In the lab, BaSi2 (orthorhombic, Pnma) shows a highest zone-centre phonon of 486 cm⁻¹ (film, Raman microscopy). Within PBEsol+D3(BJ)-ATM+SOC, cubic BaSi2 ((001) plane strained biaxially by +1.2%) (remark: without LO-TO splitting) is found to have a highest phonon wavenumber at q = 0 (without LO–TO splitting) of 389 cm-1.
Al1 N2 Sc1 (space group R3m) ((11-20) plane strained biaxially by -3%) was studied in CHGNet 0.3.0 (machine-learned potential), where its V/N equals 12.2 Å^3/atom.